Computed values

| formula | symmetry | case | functional | remark | result | observed |
|---|---|---|---|---|---|---|
| BaCuSF | P4/nmm | - | LAK | - | hole effective mass (harmonic mean over directions) 1.263 m0 | - |
| 3C-silicon carbide | - | at 2 GPa | PBEsol | without LO-TO splitting | maximum zone-center phonon frequency (no LO-TO splitting) 797 cm-1 | SiC (3C (zinc blende), F-43m) at ambient pressure: highest zone-centre phonon = 797.5 cm⁻¹ (292 K, FTIR reflectance) |
| BeSO4 | I-4 | +1.2% biaxial strain in the (001) plane | PBEsol | doubtful | hole effective mass (harmonic mean over directions) 4.974 m0 | - |
| Li2ClF | No. 123 | - | PBEsol | - | volume 12.7 A^3/atom | - |
| CaGaO | No. 129 | - | PBEsol | - | bulk modulus B_0 65 GPa | - |
| antifluorite sodium selenide | No. 225 | +1.5% uniaxial strain along [001] | PET-OMAD-S (machine-learned potential) | - | volume 26.2 A^3/atom | unstrained Na2Se (Fm-3m): volume = 26.31 Å³/atom (diffraction) |
| KNa3Cl4 | No. 221 | - | PBEsol | - | isotropic shear modulus μ (Hill approximation) 13.14 GPa; Young's modulus E in the Hill approximation 33.21 GPa; highest Gamma-point phonon wavenumber of the calculated cell 236.8 cm-1; enthalpy of mixing ΔH_mix from the Fm-3m end members NaCl and KCl 36.96 meV atom⁻¹; polycrystalline Poisson's ratio ν (Hill average) 0.263; polycrystalline longitudinal sound velocity 4.398 km/s | - |
| AlB2-type YB2 | P6/mmm | - | LDA | - | θ_D from elastic constants 813.0 K | - |
| InGa2AlAs4 | P-4m2 | - | HSE06@PBE | - | calculated lowest direct bandgap 1.153 eV | - |
| Zn2SSe | No. 115 | -3% biaxial strain in the (001) plane, other dimensions held | LDA | - | calculated band gap 1.78 eV | - |
| tetragonal rutile tin dioxide | - | at 6 GPa | PET-OMAD-S (machine-learned potential) | - | volume 11.8 A^3/atom | SnO2 (P42/mnm) at ambient pressure: volume = 11.91 Å³/atom (diffraction) |
| fcc calcium | - | +4.5% shear strain between [001] and [110] | r²SCAN | - | electrical resistivity at 300 K 5.9 uOhm cm | unstrained Ca (Fm-3m): resistivity = 3.45 μΩ cm (293 K, electrical conductivity) |